## trigonal Y3Si2I [P-3m1, No. 164]
DFT-LDA results
density of states within about 0.2 eV of the Fermi level: 0.331 states/eV per atom

## orthorhombic Zr2SiGe [Pmn2_1, No. 31], -2% isotropic strain within the (001) plane
PET-OMat-S (machine-learned potential) results
volume: 17.9 Å³/atom

## orthorhombic Mo5W3 [Cmm2, No. 35]
DFT-LDA results
density of states within about 0.2 eV of the Fermi level: 0.608 states/eV per atom

## tetragonal AlGa2PAs2 [I-4m2, No. 119], +3% biaxial strain in (001), no Poisson relaxation
DFT (PBE) results
lowest optical phonon at the zone centre (negative if imaginary): 83.65 cm⁻¹

## orthorhombic Ga2S2Se [Imm2, No. 44]
GW (G0W0@PBE) results
calculated smallest direct gap: 1.754 eV

## HfTaSi2O8 [C2/m], -0.75% biaxial strain in the (100) plane
PBE+D3(BJ) results
energy relative to the unstrained cell: 1.549 meV/atom
mean in-plane stress, positive in tension: -2.682 GPa

## BaCaAu2Si2 [Pmm2], -3% uniaxial strain along [001]
DFT (PBEsol) results
density of states within about 0.2 eV of the Fermi level: 0.572 states/eV per atom
uniaxial stress, positive in tension: -2.701 GPa

## tetragonal potassium tetrachloropalladate(II) (K2PdCl4) [P4/mmm, No. 123]
HSE06@PBE results
calculated smallest direct gap: 3.189 eV
experiment: optical gap = 1.83 eV (single crystal, 8 K, optical absorption)

## molybdenum ditelluride (MoTe2), two-dimensional structure, biaxial strain ε∥ = +1%
hybrid DFT (HSE06) results
calculated band gap: 1.46 eV

## orthorhombic Ga4As3Sb [Amm2, No. 38], cell parameters taken from Ga4P3Sb
GFN1-xTB (tight binding) results
remark: without LO-TO splitting
highest zone-center phonon: 246 cm-1

## hexagonal CoWGe [P-62m, No. 189]
PET-OMat-S (machine-learned potential) results
shear modulus (Hill average): 94.13 GPa
Young's modulus (Hill average): 248.2 GPa
elastic constant C11: 344.5 GPa
elastic constant C12: 144.7 GPa
elastic constant C13: 186.4 GPa
elastic constant C33: 323.9 GPa

## SiSn [P63mc]
DFT (PBE) results
volume: 27.9 Å³/atom